Calculations on the (100) Al1 As1 O4 surface (I-4, tetragonal) with r²SCAN yield an ionisation energy of 8.75 eV.

With r2SCAN+rVV10, we obtain for the (102) ordered Mg0.25Zn0.75Se surface (I-42m, tetragonal) an ionisation energy of 6.11 eV.

With r2SCAN+rVV10, we obtain for the (001) stannite-type Ag2ZnSnS4 surface an ionisation energy of 5.29 eV.

Calculations on the (10-10) surface of TeSe (P3121) with r2SCAN+rVV10 yield an ionisation energy of 5.14 eV.

With r²SCAN, we obtain for the (111) surface of AlWCl8 (Cmcm) an ionisation energy of 6.34 eV.

With r2SCAN+rVV10, we obtain for the (010) Al1 Ga2 N3 surface (Imm2, orthorhombic) an ionisation energy of 6.08 eV.

With r2SCAN+U+rVV10, we obtain for the (010) Cu1 F6 Ti1 surface (P-1, triclinic) an ionisation energy of 9.14 eV.

With r2SCAN+rVV10, we obtain for the (100) orthorhombic Sb2Se3 surface (Pnma, orthorhombic) an ionisation energy of 5.32 eV. As measured, the (100) surface of Sb2Se3 (Pnma) has an ionisation energy of 5.13 eV (orthorhombic, Pbnm setting, (100) face, XPS valence band edge and secondary electron cut-off).

With RPBE, we obtain for the (001) stannite Cu2CdSnSe4 surface an ionisation energy of 4.87 eV.

With r²SCAN, we obtain for the (10-1) Bi4 Ca1 O8 surface (P-1, triclinic) an ionisation energy of 4.43 eV.

With r2SCAN+rVV10, we obtain for the (100) P surface (C2/m, monoclinic) an ionisation energy of 6.27 eV.

Calculations on the (110) surface of Cs2RbYCl6 (Fm-3m) with r²SCAN yield an ionisation energy of 6.89 eV.

With r2SCAN+rVV10, we obtain for the (310) surface of Bi2SiO5 (Cmc21) an ionisation energy of 6.13 eV.

Calculations on the (010) Ba1 O3 Zn2 surface (Cmc21, orthorhombic) with r²SCAN yield an ionisation energy of 4.76 eV.

Calculations on the (10-1) Ca1 O2 surface (C2/c, monoclinic) with r²SCAN yield an ionisation energy of 5.24 eV.

With r²SCAN, we obtain for the (100) La3 O3 Sb1 surface (C2/m, monoclinic) an ionisation energy of 2.31 eV.

Calculations on the (101) zircon-type LuVO4 surface with r2SCAN+rVV10 yield an ionisation energy of 6.14 eV.

With r²SCAN, we obtain for the (010) Ag2 Ge1 Hg1 S2 Se2 surface (Pc, monoclinic) an ionisation energy of 5.86 eV.

With r²SCAN, we obtain for the (100) Cu2 Hg1 S2 Se2 Sn1 surface (C2, monoclinic) an ionisation energy of 5.05 eV.

Calculations on the (121) surface of YScO3 (Pnma) with r2SCAN+rVV10 yield an ionisation energy of 6.44 eV.

With r²SCAN, we obtain for the (11-20) surface of LaBiO3 (R3c) an ionisation energy of 4.48 eV.

With r2SCAN+rVV10, we obtain for the (001) surface of AgGa3As2Te2 (P-4m2) an ionisation energy of 4.49 eV.

Calculations on the (111) Bi1 Ca1 Se4 Y1 surface (P2/m, monoclinic) with r2SCAN+rVV10 yield an ionisation energy of 4.82 eV.

Calculations on the (010) Cd1 Ga1 S1 Sb1 surface (Pmn21, orthorhombic) with r2SCAN+rVV10 yield an ionisation energy of 4.64 eV.